Calculations on Co$_3$Mn$_4$Pd (space group #229) with DFT (PBEsol) yield a volume of 12 Å³ per atom.
With DFT (r2SCAN), we obtain for In$_5$Ni$_2$SnSr$_2$ (space group #5) a volume of 24 Å³ per atom.
Calculations on Ag2InSnSb2 (space group R3m) with PET-OMat-S (machine-learned potential) yield a volume of 26 Å³ per atom.
Measurements on Ti (P63/mmc) find a volume of 17.66 Å³/atom (diffraction). With hybrid DFT (HSE06), we obtain for Ti (space group P6/mmm) a volume of 17 Å³ per atom.
Calculations on AlInNb$_2$O$_8$ (space group #3) with DFT (PBEsol) yield a volume of 11 Å³ per atom.
With vdW-DF2, we obtain for NiCu2 (space group P-3m1) (+2.25% uniaxial strain along [11-20]) a volume of 13 Å³ per atom.
Calculations on Ag$_2$AlGaZr$_2$ (space group #187) with SevenNet-l3i5 (machine-learned potential) yield a volume of 19 Å³ per atom.
With MACE-MPA-0 (machine-learned potential), we obtain for VGa (space group Cmcm) a volume of 14 Å³ per atom.
With PET-OMat-S (machine-learned potential), we obtain for stannite-type Cu$_2$FeGeSe$_4$ a volume of 22 Å³ per atom.
With r²SCAN+SOC, we obtain for Sb$_2$SnTi$_6$ (space group #189) a volume of 19 Å³ per atom.
With r²SCAN+D3(BJ), we obtain for SSeSi (space group #4) a volume of 25 Å³ per atom.
With MACE-MPA-0 (machine-learned potential), we obtain for CaNbO$_6$Sb (space group #8) a volume of 14 Å³ per atom.
Calculations on Al$_5$AsSb$_4$ (space group #160) (+3% uniaxial strain along [1-100]) with DFT (PBEsol) yield a volume of 28 Å³ per atom.
With rVV10, we obtain for ScSb3Se4Te2 (space group Cm) a volume of 30 Å³ per atom.
Calculations on Nb6PtAl (space group Pm-3) with hybrid DFT (HSE06) yield a volume of 17 Å³ per atom.
With SOGGA, we obtain for LuMg$_3$ (space group #225) a volume of 23 Å³ per atom.
Calculations on Cu$_2$S$_2$SiTe$_2$Zn (space group #5) (+1.5% biaxial strain in the (001) plane) with r²SCAN+D4+SOC yield a volume of 22 Å³ per atom.
With r²SCAN+SOC, we obtain for AgCuInSc (space group #216) a volume of 18 Å³ per atom.
With DFT (r2SCAN), we obtain for As$_2$Ba$_3$Br$_3$PSr$_3$ (space group #8) (+2.4% biaxial strain in the (010) plane) a volume of 37 Å³ per atom.
With r²SCAN+rVV10, we obtain for CLa$_2$NiZn (space group #123) a volume of 21 Å³ per atom.
Calculations on LiLuNiSn (space group #216) (-1% biaxial strain in the (001) plane) with DFT (PBEsol) yield a volume of 16 Å³ per atom.
With DFT (r2SCAN), we obtain for BiO$_8$SbY$_2$ (space group #65) a volume of 14 Å³ per atom.
Calculations on Al$_2$BaCu$_2$Mg (space group #164) with DFT-LDA yield a volume of 20 Å³ per atom.
As measured, YFeO3 (Pnma) has a volume of 11.19 Å³/atom (diffraction). Calculations on YFeO3 (space group R-3c) with PET-OMat-S (machine-learned potential) yield a volume of 12 Å³ per atom.